Computed values

According to TASK, rhombohedral ordered AlP$_{0.4}$As$_{0.4}$Sb$_{0.2}$ (space group R3m, rhombohedral) has a calculated bandgap energy of 1.1 eV.
According to DFT-HSE06, tetragonal PtW$_2$ (space group I4/mcm, tetragonal) (fixed W$_2$Co cell) has a calculated bandgap energy of 0.0 eV.
According to evGW0@r2SCAN, half-Heusler RuZrTe has a calculated bandgap energy of 1.2 eV.
According to DFT-HSE06, monoclinic GaB$_3$Sb$_2$As$_2$ (space group Cm, monoclinic) (+1% axial strain in the [010] direction) has a calculated bandgap energy of 0.5 eV.
According to AM05, orthorhombic ZnInScMg (space group Pmmm, orthorhombic) has a calculated bandgap energy of 0.0 eV.
According to DFT-HSE06, orthorhombic MgRb$_2$CsBr$_5$ (space group Immm, orthorhombic) (-1.5% biaxial strain parallel to (100)) has a calculated bandgap energy of 5.0 eV.
According to WC, orthorhombic PdCs$_2$Se$_2$ (space group Immm, orthorhombic) (fixed Cs$_2$PdS$_2$ cell) has a calculated bandgap energy of 0.8 eV.
According to RS-DDH, monoclinic Zn$_2$MgRbKSe$_4$ (space group Cm, monoclinic) has a calculated bandgap energy of 3.4 eV.
At the AM05 level, trigonal ScLi$_2$RbP$_2$ (space group P-3m1, trigonal) shows a calculated bandgap energy of 0.9 eV.
At the DD-r2SCANH level, monoclinic ordered BeTe$_{0.25}$S$_{0.75}$ (space group Pm, monoclinic) shows a calculated bandgap energy of 3.2 eV.
At the DFT-HSE06 level, hexagonal Cu$_3$MgB (space group P6$_3$/mmc, hexagonal) shows a calculated bandgap energy of 0.0 eV.
According to DFT-HSE06, tetragonal VLaO$_4$ (space group I4$_1$/a, tetragonal) (fixed LaTaO$_4$ cell) has a calculated bandgap energy of 4.6 eV. Experiment gives unstrained VLaO4 (monoclinic monazite, P21/c) a band gap of 3.5 eV (powder).
At the optB88-vdW level, C40 VSi$_2$ shows a calculated bandgap energy of 0.0 eV. When VSi2 (P6222) is measured, the band gap is 0 eV (a metal, no gap).
At the DFT-HSE06 level, trigonal ordered In$_{0.5}$Al$_{2.5}$N$_2$P (space group P3m1, trigonal) (fixed GaAl$_5$N$_4$P$_2$ cell) shows a calculated bandgap energy of 0.0 eV.
According to DFT (LDA), tetragonal ordered Mg$_{0.5}$Cd$_{0.5}$SiP$_2$ (space group I-4, tetragonal) has a calculated bandgap energy of 1.3 eV.
According to BEEF-vdW, monoclinic Y$_2$Ba$_2$O$_5$ (space group C2/m, monoclinic) (-4.5% axial strain along [100] at fixed cross-section) has a calculated bandgap energy of 2.9 eV.